- L12 ZrRh$_{3}$: rVV10 isotropic modulus of rigidity 108 GPa, effective isotropic Young modulus Y 275 GPa, ν (polycrystalline) 0.276, elastic stiffness constant C$_{11}$ 304 GPa, elastic stiffness constant C$_{12}$ 154 GPa, elastic stiffness constant C$_{13}$ 154 GPa
- cubic nickel oxide: r2SCAN+rVV10 compression modulus 224 GPa [experiment: bulk modulus = 199 GPa (powder, high-pressure X-ray diffraction)]